Within GGA-PBEsol, TaNb2Ru9 [P-3m1] is found to have a cell volume per atom of 14.3 Å3/atom. Within PET-OMat-S (machine-learned potential), titanium cobalt silicide (TiCo6Si6) [P6/mmm] is found to have a cell volume per atom of 11.7 Å3/atom. Within GGA-PBEsol, Zn3Ga2AlIn3O12 [Cm] is found to have a cell volume per atom of 11.5 Å3/atom. Within GGA-PBEsol, intermetallic CaGa [Cmcm] is found to have a cell volume per atom of 25.0 Å3/atom. Within MACE-MPA-0+D3(BJ) (machine-learned potential), HfCaO2Te [I4mm] is found to have a cell volume per atom of 16.5 Å3/atom. ordered Cd0.75Zn0.25Se [P3m1] was studied in PET-MAD-S 1.6 (machine-learned potential), where its cell volume per atom equals 27.3 Å3/atom. α-quartz SiO2 was studied in r²SCAN, where its cell volume per atom equals 12.6 Å3/atom. When it is measured, the volume is 12.57 Å³/atom (diffraction). Within GGA-PBE, Si6CSn2Ge3 [Cm] is found to have a cell volume per atom of 21.2 Å3/atom. nickel hafnium oxide (NiHfO3) [R-3] was studied in CHGNet 0.3.0 (machine-learned potential), where its cell volume per atom equals 11.5 Å3/atom. In2Ga3AlAsP5 [P1] was studied in LDA, where its cell volume per atom equals 21.8 Å3/atom. ordered GaSe0.5S0.5 [Pmn2_1] was studied in GGA-PBEsol, where its cell volume per atom equals 21.1 Å3/atom. FeB-type LaSi [Pnma] was studied in r²SCAN, where its cell volume per atom equals 25.9 Å3/atom. Measurements on it find a volume of 25.16 Å³/atom (diffraction). Within GGA-PBEsol, CdCrSTe [P3m1] is found to have a cell volume per atom of 20.9 Å3/atom. Within PET-OMAD-S+D3(BJ) (machine-learned potential), Mo2W2TeS3Se4 [Pm] is found to have a cell volume per atom of 18.4 Å3/atom. Cs3BrI2 [P4/mmm] was studied in GGA-PBEsol, where its cell volume per atom equals 43.3 Å3/atom. Sn3Si [Cm] was studied in SevenNet-l3i5 (machine-learned potential), where its cell volume per atom equals 31.8 Å3/atom. GeSiO4 [Cmmm] was studied in r²SCAN, where its cell volume per atom equals 8.5 Å3/atom. Within LDA, Ta4NbVN6 [P3] is found to have a cell volume per atom of 10.7 Å3/atom. Within PET-OMAD-S (machine-learned potential), Ga2NP [P3m1] is found to have a cell volume per atom of 15.5 Å3/atom. ScTaGa2As2 [F222] was studied in PET-OMat-S (machine-learned potential), where its cell volume per atom equals 17.3 Å3/atom. NbWGeSi3 [Amm2] was studied in GGA-PBEsol, where its cell volume per atom equals 14.3 Å3/atom. Within GGA-PBE, hafnium zirconium nitride (HfZrN) [Cmmm] is found to have a cell volume per atom of 15.8 Å3/atom. TaTiCN [R3m] was studied in PET-MAD-S 1.6 (machine-learned potential), where its cell volume per atom equals 10.5 Å3/atom. Within GGA-PBEsol, ordered Cd0.25Mg0.75Te [Pm] is found to have a cell volume per atom of 33.6 Å3/atom. Within GGA-PBEsol, ZnBaOS [Cmcm] is found to have a cell volume per atom of 18.9 Å3/atom. Experiment gives it a volume of 19.47 Å³/atom (240 K, diffraction). Within GGA-PBE, Fe3Ni2 [I4/mmm] is found to have a cell volume per atom of 11.4 Å3/atom. GeSn2SiO8 [Pmmm] was studied in rigid-ion Morse (force field), where its cell volume per atom equals 10.4 Å3/atom. Within MACE-MPA-0 (machine-learned potential), Sn3SeTe2 [P-3m1] is found to have a cell volume per atom of 30.9 Å3/atom. Li8PNH2 [I-4] was studied in PET-MAD-S 1.6 (machine-learned potential), where its cell volume per atom equals 12.1 Å3/atom. Within GGA-PBE, ordered Zr0.75Ti0.25O2 [I-42m] is found to have a cell volume per atom of 11.3 Å3/atom. Within BLYP, sodium cadmium chloride (Na2CdCl4) [Pbam] is found to have a cell volume per atom of 26.1 Å3/atom. Within r²SCAN+D3(BJ)-ATM, SnCs4GeICl11 [Cm] is found to have a cell volume per atom of 31.8 Å3/atom.